DFT results

compound  space group  case  method  remark  highest phonon wavenumber at q = 0 (without LO–TO splitting) [cm^-1]  measured
metacinnabar (mercury sulfide)  -  +3% biaxial strain in the (001) plane  r2SCAN  without LO-TO splitting  161  HgS (F-43m): highest zone-centre phonon 177 cm⁻¹ (film, optical spectra)
TaNb6Pd  Pm-3, #200  -  HSE06  without LO-TO splitting  250  -
LiCu3TiTe4  P-43m, #215  +1.5% biaxial strain in the (111) plane  HSEsol+SOC  without LO-TO splitting  312  -
Na2CdGeS4  I-4  -  r2SCAN  without LO-TO splitting  386  -